DFT results

PBE run on Sr2CaTi2O7 (I4mm, no. 107), under +1.5% shear between [001] and [110] (remark: doubtful: the cells may differ in a second way, such as a distortion that only some of them made, so their differences needn't come from the stated change) finished: electron band mass = 0.65 mₑ
PBEsol run on Ba3ZrTi2O9 (Pmm2, no. 25), 1.5 GPa finished: electron band mass = 0.70 mₑ
PBE+D3(BJ) run on Al2TeSe (R3m, no. 160) (remark: doubtful) finished: electron band mass = 0.40 mₑ
PBEsol run on Ga2AlN3 (Cm, no. 8), (100) plane strained biaxially by +4.5%, remaining dimensions unchanged finished: electron band mass = 0.17 mₑ
r2SCAN run on InGaN2 (P3m1, no. 156), (11-20)-plane biaxial strain: +1.5% finished: electron band mass = 0.07 mₑ
PBEsol run on Mg2SSe (R3m, no. 160) finished: electron band mass = 0.22 mₑ
optB88-vdW run on Cs2Pb2Cl3Br3 (Pmm2, no. 25) (remark: doubtful: the result may have an error that comes from the set-up or the analysis) finished: electron band mass = 0.24 mₑ
PW91 run on Zn2SnSiO6 (R3), +2.4% biaxial strain in the (0001) plane, other dimensions held finished: electron band mass = 0.24 mₑ
SCAN run on In2GeSiO7 (Cm) finished: electron band mass = 0.30 mₑ
PBE run on Na4ZrCO6 (C2), +3% biaxial strain in the (010) plane, other dimensions held finished: electron band mass = 0.59 mₑ
PBEsol run on MgZn3S3Se (R3m), +0.5% uniaxial strain along [1-100] finished: electron band mass = 0.16 mₑ
PBEsol run on HfMoO5 (Pmn2_1, no. 31) finished: electron band mass = 1.02 mₑ
PBEsol run on Ba2YNbO6 (Fm-3m), -1% biaxial strain in the (111) plane (remark: doubtful: the result may have an error that comes from the set-up or the analysis) finished: electron band mass = 0.64 mₑ
WC run on ZrSi5N8 (I-4, no. 82) finished: electron band mass = 1.01 mₑ
r2SCAN run on NaSbF6 (Fm-3m), -0.8% uniaxial strain along [110] finished: electron band mass = 0.95 mₑ
PBEsol run on Al2S2Te (I41md) finished: electron band mass = 0.37 mₑ
rVV10 run on MoAsF (R3m, no. 160), +0.75% [1-100] uniaxial strain (remark: doubtful) finished: electron band mass = 1.01 mₑ
PBE run on CsAu3O2 (P-3m1) (remark: doubtful) finished: electron band mass = 1.95 mₑ
PBE run on wurtzite indium(III) phosphide (P6_3mc, no. 186), +3% [0001] uniaxial strain (remark: doubtful: the gap is so narrow that the bands may be inverted) finished: electron band mass = 0.03 mₑ [measured: InP (P63mc): electron mass 0.078 m_e (nanostructure, along c, magneto-photoluminescence up to 29 T)]
PBEsol run on Ca3SeTe2 (P-6m2, no. 187) finished: electron band mass = 0.46 mₑ
PBE run on La4O4SSe (P2/m) finished: electron band mass = 0.98 mₑ
LDA run on YAl3B2N6 (P3m1, no. 156), lattice fixed to that of InAl3B2N6 finished: electron band mass = 1.48 mₑ
GFN1-xTB (tight binding) run on h-boron nitride (P6_3/mmc, no. 194), -1% [1-100] uniaxial strain finished: electron band mass = 0.71 mₑ
PBEsol run on ScGaAl2N4 (P3m1) (remark: doubtful) finished: electron band mass = 0.27 mₑ
LDA run on Ti2Si3C5 (P3m1, no. 156) (remark: doubtful) finished: electron band mass = 0.91 mₑ
PBE run on Ga6PAs5 (Cm, no. 8), (001)-plane biaxial strain: -0.75% finished: electron band mass = 0.03 mₑ
LAK run on HfGeO4 (Pnc2) finished: electron band mass = 0.53 mₑ
PW91 run on HfZr3O8 (P-4m2, no. 115) finished: electron band mass = 0.88 mₑ
PBEsol run on Cd2ZnS3 (Imm2, no. 44) finished: electron band mass = 0.13 mₑ
PBE run on NaCl-type sodium iodide, -3% [111] uniaxial strain finished: electron band mass = 0.26 mₑ
r2SCAN run on SnSiGeO6 (P1), -4.5% biaxial strain in the (001) plane, other dimensions held finished: electron band mass = 0.45 mₑ
TPSS run on GeCrTe3, sheet finished: electron band mass = 0.62 mₑ